Calculated properties

La2TaN3O in Immm, neutral Ta self-interstitial, 35-atom cell by optPBE-vdW → calculated widest gap near the Fermi level 0.751 eV, calculated gap between filled and empty levels 0.000 eV
CsF2 in I4/mmm, substitutional Rb impurity at the Cs site, 1 in 18 by DFT-HSE06 → calculated widest gap near the Fermi level 3.654 eV, calculated gap between filled and empty levels 3.654 eV
ZnMoO4 in P2/c, substitutional Ir impurity at the Zn site, 1 in 4 by DFT-HSE06 (remark: doubtful) → calculated widest gap near the Fermi level 1.645 eV; vs experimental value: undoped ZnMoO4 (wolframite, P2/c): band gap 3.22 eV
In4GaAs5 in I-4m2, neutral Ga on the In site (site 1 of 2), 30-atom cell by DFT-HSE06 → calculated widest gap near the Fermi level 0.395 eV, calculated gap between filled and empty levels 0.395 eV; vs experimental value: In0.8Ga0.2As (alloy, zinc blende, F-43m): band gap 0.51 eV (film, 300 K, photoluminescence)
Y15AuO24 in R-3 by DFT-HSE06 → calculated widest gap near the Fermi level 2.264 eV, calculated gap between filled and empty levels 2.264 eV, largest spin moment on one atom 0.918 μB
Be2Hg2STe3 in Pmm2, neutral S on the Te site (next to 2 Be), 32-atom cell by DFT-HSE06 → calculated widest gap near the Fermi level 0.897 eV, calculated gap between filled and empty levels 0.897 eV
Ba2MgAl2As4 in C2/m, neutral O at an interstitial site, 36-atom cell by DFT-HSE06 → calculated widest gap near the Fermi level 1.116 eV, calculated gap between filled and empty levels 1.116 eV
LaBiO2Te in I4mm, Pb substituting for Bi, 1 in 5 by DFT-HSE06 → calculated widest gap near the Fermi level 1.613 eV, calculated gap between filled and empty levels 0.000 eV
Rb2MnCl5Br in I4mm, neutral Mn vacancy, 36-atom cell by SCAN+rVV10 → calculated widest gap near the Fermi level 0.671 eV, calculated gap between filled and empty levels 0.671 eV
wolframite-type InTaO4, substitutional Sc impurity at the In site, 1 in 4 by evGW0@PBEsol → calculated widest gap near the Fermi level 5.641 eV, calculated gap between filled and empty levels 5.641 eV
Be2Sn2P3As in C2 by DD-PBE0 → calculated widest gap near the Fermi level 1.287 eV, calculated gap between filled and empty levels 1.287 eV
Ca2Bi2Se5 in P-3m1, substitutional Sr impurity at the Ca site, 1 in 8 by HSE06+D3(BJ) → calculated widest gap near the Fermi level 1.269 eV, calculated gap between filled and empty levels 1.269 eV
RbNbS3 in Cm by DFT-HSE06 → calculated widest gap near the Fermi level 1.755 eV, calculated gap between filled and empty levels 1.755 eV
Sb2S3 in P21/c, substitutional Si impurity at the Sb site (site 1 of 2), 1 in 16 by HSE06+D3(BJ) → calculated widest gap near the Fermi level 1.597 eV, calculated gap between filled and empty levels 1.597 eV, net spin moment of the cell 1 μB, largest spin moment on one atom 0.247 μB; vs experimental value: undoped Sb2S3 (orthorhombic stibnite, Pnma): band gap 1.7 eV (single crystal, optical absorption)
Gd3AlO6 in Cmc21, neutral Gd monovacancy (site 2 of 2), 40-atom cell by DFT-HSE06 (remark: doubtful) → calculated widest gap near the Fermi level 4.480 eV, calculated gap between filled and empty levels 0.000 eV, net spin moment of the cell 74 μB, largest spin moment on one atom 6.850 μB
CdZnSSe in Pmm2 by HISS → calculated widest gap near the Fermi level 2.483 eV, calculated gap between filled and empty levels 2.483 eV; vs experimental value: Cd0.5Zn0.5S0.5Se0.5 (wurtzite, P63mc): band gap 2.45 eV (film, 300 K, optical transmission)